When rhombohedral Au2InSnSb2 [No. 160] (+1.5% uniaxial strain along [0001]) is calculated with PET-OMAD-S (machine-learned potential), the volume per atom is 25.0 Å^3/atom.
We ran DFT (r2SCAN) on MgAgAs-type ScAuSn and found that its volume per atom is 22.6 Å^3/atom. In the lab, ScAuSn (F-43m) shows a volume of 22.04 Å³/atom (diffraction).